B₃PAs₂ (Imm2, No. 44)
functional: r2SCAN+D3(BJ)
theoretical largest gap near E_F: 1.306 eV
theoretical highest occupied to lowest unoccupied eigenvalue gap: 1.306 eV

copper gallium aluminum oxide Cu₂GaAlO₄ (P3̄m1, No. 164), neutral Ga vacancy, simulation box of 32 atoms
functional: hybrid DFT (HSE06)
theoretical largest gap near E_F: 1.705 eV
theoretical highest occupied to lowest unoccupied eigenvalue gap: 0.000 eV
net spin magnetic moment per cell: 3 μ_B
largest local magnetic moment (spin contribution): 0.251 μ_B
measured: undoped CuAl0.5Ga0.5O2 (alloy, R-3m): band gap = 2.84 eV (optical absorption)

Li2Cr3TeO8 (R-3m), In substituting for Cr, 1 in 6
functional: mBJ
theoretical largest gap near E_F: 0.947 eV
theoretical highest occupied to lowest unoccupied eigenvalue gap: 0.707 eV

chlorargyrite (AgCl), Br-on-Cl substitution, 1 out of 16
functional: HSE06@PBE
theoretical largest gap near E_F: 2.267 eV
theoretical highest occupied to lowest unoccupied eigenvalue gap: 2.267 eV
measured: undoped AgCl (Fm-3m): band gap = 3.2 eV (298 K)

Sb₂SeTe₂ (P1, No. 1)
functional: r2SCAN+D3(BJ)
theoretical largest gap near E_F: 0.303 eV
theoretical highest occupied to lowest unoccupied eigenvalue gap: 0.303 eV
measured: Sb2SeTe2 (alloy, R-3m): band gap = 0.38 eV (4.2 K, infrared transmission)

barium silver tin sulfide BaAg₂SnS₄ (I222, No. 23), Fe-on-Sn substitution, 1 out of 4
functional: DFT (PBEsol)
remark: doubtful: the moment doesn't fit the electron count, so bands are partly filled on this k-mesh
theoretical largest gap near E_F: 0.244 eV
theoretical highest occupied to lowest unoccupied eigenvalue gap: 0.000 eV
measured: undoped BaAg2SnS4 (orthorhombic, I222): band gap = 1.88 eV (single crystal)

willemite-II Si₃N₄, neutral Si vacancy, simulation box of 28 atoms
functional: DFT (PBE)
theoretical largest gap near E_F: 3.162 eV
theoretical highest occupied to lowest unoccupied eigenvalue gap: 0.000 eV
measured: undoped Si3N4 (amorphous): band gap = 5.0 eV (approximate value)

SiGe₅N₈ (Pm, No. 6), neutral antisite Si on the Ge sublattice (site 5 of 5), simulation box of 28 atoms
functional: HSE06@PBE
theoretical largest gap near E_F: 4.117 eV
theoretical highest occupied to lowest unoccupied eigenvalue gap: 4.117 eV

lanthanum yttrium hafnium oxide LaYHf₂O₇ (Imma, No. 74), neutral O vacancy (site 3 of 4), simulation box of 44 atoms
functional: PBE0@PBE
theoretical largest gap near E_F: 3.206 eV
theoretical highest occupied to lowest unoccupied eigenvalue gap: 2.894 eV

spinel CdCr₂Se₄ (Fd3̄m, No. 227)
functional: MS2
theoretical largest gap near E_F: 0.801 eV
theoretical highest occupied to lowest unoccupied eigenvalue gap: 0.801 eV
measured: band gap = 1.3 eV (spinel, 298 K, approximate)

WMoS₂Se₂ (P3m1, No. 156), Cl-on-S substitution (next to 3 W), biaxial ε_∥ = +1.5% on (0001), doping level 1/8
functional: PBE+D3(BJ)
theoretical largest gap near E_F: 0.503 eV
theoretical highest occupied to lowest unoccupied eigenvalue gap: 0.000 eV
measured: WMoS2Se2 (alloy, P63/mmc): optical gap = 1.74 eV (nanostructure, UV-Vis absorbance)

hafnium zirconium titanium oxide HfZr₂TiO₈ (I4̄, No. 82)
functional: HSEsol
theoretical largest gap near E_F: 4.983 eV
theoretical highest occupied to lowest unoccupied eigenvalue gap: 4.983 eV

HfSn₂S₅Se, P-on-S substitution (site 3 of 5) in a sheet, doped with 10% phosphorus
functional: DFT (r2SCAN)
theoretical largest gap near E_F: 0.851 eV
theoretical highest occupied to lowest unoccupied eigenvalue gap: 0.000 eV

indium gallium selenide InGaSe₂, Cd-on-In substitution in a sheet, 1 out of 9
functional: hybrid DFT (HSE06)
theoretical largest gap near E_F: 1.203 eV
theoretical highest occupied to lowest unoccupied eigenvalue gap: 0.511 eV
largest local magnetic moment (spin contribution): 0.142 μ_B

SiO₂ (Pna2₁, No. 33)
functional: DFT (PBEsol)
theoretical largest gap near E_F: 5.663 eV
theoretical highest occupied to lowest unoccupied eigenvalue gap: 5.663 eV
measured: SiO2 (phase not stated): band gap = 9.0 eV (indirect)

lithium manganese nitride Li₂MnN₂ (P3̄m1, No. 164)
functional: r2SCAN+rVV10
theoretical largest gap near E_F: 1.177 eV
theoretical highest occupied to lowest unoccupied eigenvalue gap: 1.177 eV

GeSi5N8 (I-4)
functional: PBE0@PBE
theoretical largest gap near E_F: 5.995 eV
theoretical highest occupied to lowest unoccupied eigenvalue gap: 5.995 eV

WMo3S8 (Pmm2)
functional: B3LYP
theoretical largest gap near E_F: 1.833 eV
theoretical highest occupied to lowest unoccupied eigenvalue gap: 1.833 eV

antifluorite K₂O
functional: HSE06@PBE
theoretical largest gap near E_F: 3.324 eV
theoretical highest occupied to lowest unoccupied eigenvalue gap: 3.324 eV

hexagonal CdH₂O₂, neutral Cd vacancy, simulation box of 30 atoms
functional: rev-vdW-DF2
theoretical largest gap near E_F: 1.836 eV
theoretical highest occupied to lowest unoccupied eigenvalue gap: 0.000 eV
measured: CdH2O2 (P-3m1): band gap = 4.45 eV (nanostructure, 40 nm, optical absorption)

MoSeTe (P3̄m1, No. 164), neutral Te vacancy, simulation box of 24 atoms
functional: hybrid DFT (HSE06)
theoretical largest gap near E_F: 0.410 eV
theoretical highest occupied to lowest unoccupied eigenvalue gap: 0.410 eV
net spin magnetic moment per cell: 0.014 μ_B
largest local magnetic moment (spin contribution): 0.036 μ_B

InAlPAs (R3m, No. 160), Ge-on-In substitution, 1 out of 7
functional: PBE+D3
theoretical largest gap near E_F: 0.857 eV
theoretical highest occupied to lowest unoccupied eigenvalue gap: 0.000 eV

zinc-blende GaP (F4̄3m, No. 216), neutral interstitial O atom, simulation box of 32 atoms
functional: HSE06@PBE
theoretical largest gap near E_F: 2.050 eV
theoretical highest occupied to lowest unoccupied eigenvalue gap: 2.050 eV
measured: undoped GaP (zinc blende, F-43m): band gap = 2.26 eV (indirect)

MgZnO2 (Pmn21), In substituting for Zn, 1 in 8
functional: AM05
theoretical largest gap near E_F: 1.678 eV
theoretical highest occupied to lowest unoccupied eigenvalue gap: 0.000 eV
measured: Mg0.5Zn0.5O (alloy): band gap = 4.5 eV (film)